DFT-PBEsol gives RhCuAl2 [P4/mmm] a Θ<sub>D</sub> (elastic) of 456.7 K.
DFT-PBEsol predicts that tetragonal HfVB<sub>2</sub> [#123] has a Θ<sub>D</sub> (elastic) of 530.9 K.
DFT-r2SCAN gives NiAgRu2 [P4/mmm] a Θ<sub>D</sub> (elastic) of 372.9 K.
DFT-PBEsol predicts that MgCdSe2 [P3m1] has a Θ<sub>D</sub> (elastic) of 200.2 K.
DFT-PBEsol predicts that tetragonal TiNbCN [#123] has a Θ<sub>D</sub> (elastic) of 823.8 K.
DFT-PBEsol predicts that NaCl-type tin arsenide (remark: doubtful) has a Θ<sub>D</sub> (elastic) of 272.1 K. As measured, it has a Debye temperature of 204 K (single crystal, calorimetric, T^3 term of low-temperature specific heat).
GFN1-xTB (tight binding) gives cubic Cu<sub>3</sub>AgBr<sub>4</sub> [#221] a Θ<sub>D</sub> (elastic) of 205.7 K.
DFT-PBEsol predicts that tetragonal Sc<sub>2</sub>GaN<sub>3</sub> [#139] has a Θ<sub>D</sub> (elastic) of 789.5 K.
DFT-PBEsol predicts that Cs4Cl3F [Pm-3m] has a Θ<sub>D</sub> (elastic) of 140.8 K.
PET-OMAD-S (machine-learned potential) gives hexagonal ordered Na<sub>1.5</sub>Li<sub>1.5</sub>Sb [#187] a Θ<sub>D</sub> (elastic) of 236.1 K.
DFT-PBEsol gives tetragonal AgAl<sub>3</sub> [#139] a Θ<sub>D</sub> (elastic) of 307.1 K.
DFT-PBEsol gives Ir2Sb [Fm-3m] a Θ<sub>D</sub> (elastic) of 268.7 K.